* hexagonal Ba2AgCuP2 (space group No. 187): PBEsol (remark: without LO-TO splitting) highest zone-center phonon 264 cm-1
* trigonal MgYAu2Cd2 (space group No. 164), +1.5% equibiaxial strain in (0001): PBEsol (remark: without LO-TO splitting) highest zone-center phonon 246 cm-1
* hexagonal titanium arsenide (TiAs) (space group No. 187), -1% equibiaxial strain in (0001): HSE06 (remark: without LO-TO splitting) highest zone-center phonon 262 cm-1
* trigonal BaBiAsO6 (space group No. 149): PBEsol (remark: without LO-TO splitting) highest zone-center phonon 634 cm-1
* Cd3Hg3Se5Te (space group P3m1): r²SCAN (remark: without LO-TO splitting) highest zone-center phonon 187 cm-1
* trigonal InAl2P3 (space group No. 156), 3 GPa: PBEsol (remark: without LO-TO splitting) highest zone-center phonon 455 cm-1
* Ni2CuSn (space group I4/mmm): LDA (remark: without LO-TO splitting) highest zone-center phonon 250 cm-1
* orthorhombic Cu2ZnSiS2Se2 (space group No. 42), 4 GPa: HSE06 (remark: without LO-TO splitting) highest zone-center phonon 500 cm-1
* rhombohedral As4Te3 (space group No. 166), 1.5 GPa: r2SCAN+D3(BJ) (remark: without LO-TO splitting) highest zone-center phonon 231 cm-1
* trigonal WMo2S5Te (space group No. 156), +1% equibiaxial strain in (0001): SevenNet-l3i5+D3(BJ) (machine-learned potential) (remark: without LO-TO splitting) highest zone-center phonon 444 cm-1
* trigonal In3GaP4 (space group No. 156): MACE-MPA-0 (machine-learned potential) (remark: without LO-TO splitting) highest zone-center phonon 342 cm-1
* orthorhombic germanium telluride (GeTe) (space group No. 63): rVV10 (remark: without LO-TO splitting) highest zone-center phonon 232 cm-1 [observed: GeTe (R3m): highest zone-centre phonon 123 cm⁻¹ (Raman)]
* orthorhombic In2GaBP4 (space group No. 25): PBEsol (remark: without LO-TO splitting) highest zone-center phonon 619 cm-1
* LiZn2ScSe4 (space group I-42m), at 0.5 GPa: HSE06 (remark: without LO-TO splitting) highest zone-center phonon 351 cm-1
* monoclinic silica (SiO2) (space group No. 5), -1.6% equibiaxial strain in (010): non-SCC DFTB (tight binding) (remark: without LO-TO splitting) highest zone-center phonon 1185 cm-1 [observed: unstrained SiO2 (rutile (stishovite), P42/mnm): highest zone-centre phonon 967 cm⁻¹ (Raman scattering)]
* tetragonal HgMg3O4 (space group No. 115): r²SCAN (remark: without LO-TO splitting) highest zone-center phonon 625 cm-1
* rhombohedral AgRhS2 (space group No. 166): SevenNet-l3i5 (machine-learned potential) (remark: without LO-TO splitting) highest zone-center phonon 372 cm-1
* Sr4NiPtCu2P4 (space group Imm2), +2% biaxial strain in the (001) plane: r²SCAN (remark: without LO-TO splitting) highest zone-center phonon 320 cm-1
* La2RhAu (space group Amm2): PET-MAD-S 1.6 (machine-learned potential) (remark: without LO-TO splitting) highest zone-center phonon 124 cm-1
* Ag2TiSe3 (space group Imm2): r²SCAN (remark: without LO-TO splitting) highest zone-center phonon 340 cm-1
* BaPbF4 (space group P4/mmm): PET-MAD-S 1.6 (machine-learned potential) (remark: without LO-TO splitting) highest zone-center phonon 318 cm-1
* orthorhombic Y3PS2 (space group No. 71): HSE06 (remark: without LO-TO splitting) highest zone-center phonon 328 cm-1
* trigonal TiSnSe4 (space group No. 164): HSE06+D3(BJ) (remark: without LO-TO splitting) highest zone-center phonon 307 cm-1
* orthorhombic SrO3 (space group No. 41), +1.5% [100]/[010] shear strain: r2SCAN+D4 (remark: without LO-TO splitting) highest zone-center phonon 920 cm-1
* trigonal SnBi4S7 (space group No. 164), -1.2% uniaxial strain parallel to [11-20]: rVV10 (remark: without LO-TO splitting) highest zone-center phonon 251 cm-1
* Cu3Se2 (space group R32): PBEsol (remark: without LO-TO splitting) highest zone-center phonon 217 cm-1
* orthorhombic TaAu (space group No. 67), 20 GPa: WC (remark: without LO-TO splitting) highest zone-center phonon 221 cm-1
* VNbO5 (space group P4/nmm): HSE06+D3 (remark: without LO-TO splitting) highest zone-center phonon 1073 cm-1
* monoclinic Sn2SiGe2 (space group No. 8): r²SCAN (remark: without LO-TO splitting) highest zone-center phonon 371 cm-1
* rhombohedral Ba2ScBiO6 (space group No. 148), +2% (0001) biaxial strain, out-of-plane dimension fixed: r²SCAN (remark: without LO-TO splitting) highest zone-center phonon 666 cm-1
* Zr2InN MAX phase, -1.5% equibiaxial strain in (0001): HSE06 (remark: without LO-TO splitting) highest zone-center phonon 546 cm-1
* tetragonal MgHgS2 (space group No. 115), -3% uniaxial strain parallel to [100]: PET-OMAD-S (machine-learned potential) (remark: without LO-TO splitting) highest zone-center phonon 348 cm-1